Q: What does r²SCAN+rVV10 give for a disordered solid solution of PtS₁.₇₇₁Se₀.₂₂₉ (P3̄m1, no. 164)?
A: The mean atomic volume is 19 Å³/atom.

In experiments on C5H8NO8PSr2 (P-1), the volume is 10.93 Å³/atom (295 K, diffraction).
Task: estimate the r²SCAN+rVV10 result for C₅H₈NO₈PSr₂ (P1̄, no. 2).
Answer: mean atomic volume 11 Å³/atom

Q: What does r²SCAN+rVV10 give for BaSe₂F₁₀ (C2/c, no. 15)?
A: The mean atomic volume is 14 Å³/atom.

Task: estimate the r2SCAN result for Mo₃BaO₁₀ (P2₁/c, no. 14).
Answer: mean atomic volume 14 Å³/atom

In the lab, RuNb (P4/mmm) shows a volume of 15.21 Å³/atom (diffraction).
Task: estimate the r2SCAN result for RuNb (P4/mmm, no. 123).
Answer: mean atomic volume 16 Å³/atom

Q: What does r2SCAN give for Ta6C3N (R3)?
A: The mean atomic volume is 13 Å³/atom.

Task: estimate the r²SCAN+U result for a random alloy of Ni0.938Zn0.062O (Fm-3m).
Answer: mean atomic volume 9 Å³/atom

Task: estimate the r²SCAN+U result for Mg2V4O9 (C2/c).
Answer: mean atomic volume 10 Å³/atom